Q: What does r2SCAN meta-GGA give for FeCo₇ [Fm-3m]?
A: The site magnetic moment (max.) is 2.93 μB, the volume magnetization μ0M is 2.06 T, the magnitude of the spin polarisation of the Fermi-level density of states is 59 % and the E(lowest non-FM order) − E(FM) is 161.4 meV per magnetic atom.

Task: estimate the r2SCAN meta-GGA result for Pr₂Co₃RuSi₄ [P-4m2] (remark: 4f moments left out; the magnetic order is undecided).
Answer: site magnetic moment (max.) 0.84 μB, volume magnetization μ0M 0.00 T, magnitude of the spin polarisation of the Fermi-level density of states 0.00 % and E(lowest non-FM order) − E(FM) -4 meV per magnetic atom

Q: What does r2SCAN meta-GGA give for Cu₄MnSe₄ [C2/m] (remark: the magnetic order is undecided)?
A: The site magnetic moment (max.) is 4.39 μB, the volume magnetization μ0M is 0.00 T, the magnitude of the spin polarisation of the Fermi-level density of states is 0.00 % and the E(lowest non-FM order) − E(FM) is -3 meV per magnetic atom.

Task: estimate the r2SCAN+U+rVV10 result for Mn2SiO3(OH)2·H2O [Pca21].
Answer: site magnetic moment (max.) 4.21 μB, volume magnetization μ0M 0.00 T and E(lowest non-FM order) − E(FM) -18 meV per magnetic atom

Task: estimate the HSE06 hybrid DFT result for cobalt(II) chromate (CoCrO₄) [Cmcm].
Answer: site magnetic moment (max.) 2.61 μB, volume magnetization μ0M 0.00 T and E(lowest non-FM order) − E(FM) -3 meV per magnetic atom

Task: estimate the r2SCAN+U result for CaMoF₆ [R-3] (remark: the magnetic order is undecided).
Answer: site magnetic moment (max.) 1.13 μB, volume magnetization μ0M 0.18 T and E(lowest non-FM order) − E(FM) 0.0 meV per magnetic atom

Q: What does r2SCAN+U give for HfVF₆ [Fm-3m]?
A: The site magnetic moment (max.) is 2.27 μB, the volume magnetization μ0M is 0.00 T and the E(lowest non-FM order) − E(FM) is -2 meV per magnetic atom.

Task: estimate the r2SCAN+U result for CaMn2SnO6 [P42/n].
Answer: site magnetic moment (max.) 4.08 μB, volume magnetization μ0M 0.84 T, magnitude of the spin polarisation of the Fermi-level density of states 100 % and E(lowest non-FM order) − E(FM) 9 meV per magnetic atom

Q: What does r2SCAN+U give for Cu₂VO₅ [P2₁/c]?
A: The site magnetic moment (max.) is 0.66 μB, the volume magnetization μ0M is 0.00 T and the E(lowest non-FM order) − E(FM) is -9 meV per magnetic atom.

Task: estimate the r2SCAN+U result for RbCrF₆ [R-3] (remark: the magnetic order is undecided).
Answer: site magnetic moment (max.) 0.87 μB, volume magnetization μ0M 0.097 T and E(lowest non-FM order) − E(FM) 0.0 meV per magnetic atom

Task: estimate the r2SCAN meta-GGA result for U2PN2 [P-3m1].
Answer: site magnetic moment (max.) 1.26 μB, volume magnetization μ0M 0.42 T and magnitude of the spin polarisation of the Fermi-level density of states 100 %
Experiment gives it an ordered moment of 1.7 μB (for U, 4 K, neutron diffraction).

Q: What does r2SCAN meta-GGA give for cobalt monophosphide (CoP) [Pnma]?
A: The site magnetic moment (max.) is 0.31 μB, the volume magnetization μ0M is 0.15 T, the magnitude of the spin polarisation of the Fermi-level density of states is 53 % and the E(lowest non-FM order) − E(FM) is 6.8 meV per magnetic atom.

Q: What does r2SCAN meta-GGA give for Cs₂TlF₆ [Fm-3m] (remark: the magnetic order is undecided)?
A: The site magnetic moment (max.) is 0.15 μB, the volume magnetization μ0M is 0.06 T, the magnitude of the spin polarisation of the Fermi-level density of states is 100 % and the E(lowest non-FM order) − E(FM) is 2 meV per magnetic atom.

Task: estimate the r2SCAN meta-GGA result for Fe₁₃Ge₃ [Pm-3m].
Answer: site magnetic moment (max.) 2.89 μB, volume magnetization μ0M 2.02 T, magnitude of the spin polarisation of the Fermi-level density of states 48 % and E(lowest non-FM order) − E(FM) 101 meV per magnetic atom

Task: estimate the HSE06 hybrid DFT result for TiVO₄ [C222₁].
Answer: site magnetic moment (max.) 0.76 μB, volume magnetization μ0M 0.17 T and E(lowest non-FM order) − E(FM) 7 meV per magnetic atom

Q: What does r2SCAN meta-GGA give for Fe₁₃Ga₃ [Amm2]?
A: The site magnetic moment (max.) is 2.79 μB, the volume magnetization μ0M is 2.03 T, the magnitude of the spin polarisation of the Fermi-level density of states is 43 % and the E(lowest non-FM order) − E(FM) is 108 meV per magnetic atom.

Task: estimate the r2SCAN meta-GGA result for YMn₂Si₂ [I4/mmm].
Answer: site magnetic moment (max.) 2.37 μB, volume magnetization μ0M 0.00 T, magnitude of the spin polarisation of the Fermi-level density of states 0.00 % and E(lowest non-FM order) − E(FM) -28 meV per magnetic atom
Experimentally, YMn2Si2 (I4/mmm) has an ordered moment of 2.4 μB (for Mn).

Task: estimate the r2SCAN+U result for CaV₂O₄ [Fddd].
Answer: site magnetic moment (max.) 1.55 μB, volume magnetization μ0M 0.00 T and E(lowest non-FM order) − E(FM) -2 meV per magnetic atom
When CaV2O4 (monoclinic distorted CaFe2O4-type, P21/c) is measured, the ordered moment is 0.97 μB (single crystal, for V, 6 K, single-crystal neutron diffraction).

Task: estimate the r2SCAN meta-GGA result for YFe2Si2 [I4/mmm].
Answer: site magnetic moment (max.) 2.60 μB, volume magnetization μ0M 0.75 T, magnitude of the spin polarisation of the Fermi-level density of states 14 % and E(lowest non-FM order) − E(FM) 37 meV per magnetic atom

Q: What does r2SCAN meta-GGA give for Mn₂Ir₃Al [Cmmm]?
A: The site magnetic moment (max.) is 3.74 μB, the volume magnetization μ0M is 0.00 T, the magnitude of the spin polarisation of the Fermi-level density of states is 0.00 % and the E(lowest non-FM order) − E(FM) is -60 meV per magnetic atom.

Task: estimate the r2SCAN meta-GGA result for ScNbSi [Pnma] (remark: the magnetic order is undecided).
Answer: site magnetic moment (max.) 0.18 μB, volume magnetization μ0M 0.12 T, magnitude of the spin polarisation of the Fermi-level density of states 16 % and E(lowest non-FM order) − E(FM) 0.0 meV per magnetic atom

Task: estimate the r2SCAN meta-GGA result for Ca₇Ge₃N₂ [I4/mmm].
Answer: site magnetic moment (max.) 0.55 μB, volume magnetization μ0M 0.00 T, magnitude of the spin polarisation of the Fermi-level density of states 0.00 % and E(lowest non-FM order) − E(FM) -55 meV per magnetic atom

Task: estimate the r2SCAN+U result for Li₄Mo₃O₈ [C2].
Answer: site magnetic moment (max.) 1.06 μB and volume magnetization μ0M 0.00 T

Task: estimate the r2SCAN+U+rVV10 result for VWO₄ [Pbcn].
Answer: site magnetic moment (max.) 1.54 μB, volume magnetization μ0M 0.55 T, magnitude of the spin polarisation of the Fermi-level density of states 100 % and E(lowest non-FM order) − E(FM) 8 meV per magnetic atom

Q: What does r2SCAN+U give for SrCo₂F₆ [P-31m] (remark: the magnetic order is undecided)?
A: The site magnetic moment (max.) is 2.65 μB, the volume magnetization μ0M is 0.54 T and the E(lowest non-FM order) − E(FM) is 0.0 meV per magnetic atom.

Q: What does r2SCAN meta-GGA give for hexagonal manganese monoantimonide?
A: The site magnetic moment (max.) is 3.90 μB, the volume magnetization μ0M is 1.00 T, the magnitude of the spin polarisation of the Fermi-level density of states is 5 % and the E(lowest non-FM order) − E(FM) is 80 meV per magnetic atom.
In experiments on it, the ordered moment is 3.3 μB (powder, for Mn, 293 K, form factor extrapolated to H = 0, neutron diffraction) and the saturation magnetisation is 0.892 T (298 K).

Q: What does HSE06 hybrid DFT give for Sr3Co2O6 [C2/m] (remark: the magnetic order is undecided)?
A: The site magnetic moment (max.) is 2.89 μB and the volume magnetization μ0M is 0.00 T.
When Sr3Co2O6 (R-3c) is measured, the saturation moment per atom is 0.4091 μB (powder, in a saturating field, SQUID magnetometry).

Q: What does r2SCAN meta-GGA give for AgCrTiS₄ [I2₁2₁2₁]?
A: The site magnetic moment (max.) is 2.76 μB, the volume magnetization μ0M is 0.00 T and the E(lowest non-FM order) − E(FM) is -6 meV per magnetic atom.

Task: estimate the r2SCAN meta-GGA result for Co₂Al [P-3m1].
Answer: site magnetic moment (max.) 2.23 μB, volume magnetization μ0M 0.97 T, magnitude of the spin polarisation of the Fermi-level density of states 22 % and E(lowest non-FM order) − E(FM) 59 meV per magnetic atom

Task: estimate the HSE06 hybrid DFT result for MgVO₃ [Cmcm] (remark: the magnetic order is undecided).
Answer: site magnetic moment (max.) 0.71 μB, volume magnetization μ0M 0.00 T and E(lowest non-FM order) − E(FM) -1 meV per magnetic atom

Q: What does r2SCAN meta-GGA give for La₂IrO₆ [P2₁/c]?
A: The site magnetic moment (max.) is 1.11 μB, the volume magnetization μ0M is 0.00 T and the E(lowest non-FM order) − E(FM) is -21 meV per magnetic atom.

Task: estimate the r2SCAN+rVV10 result for TiNb₃S₆ [P6₃22] (remark: the magnetic order is undecided).
Answer: site magnetic moment (max.) 0.76 μB, volume magnetization μ0M 0.07 T, magnitude of the spin polarisation of the Fermi-level density of states 74 % and E(lowest non-FM order) − E(FM) 2 meV per magnetic atom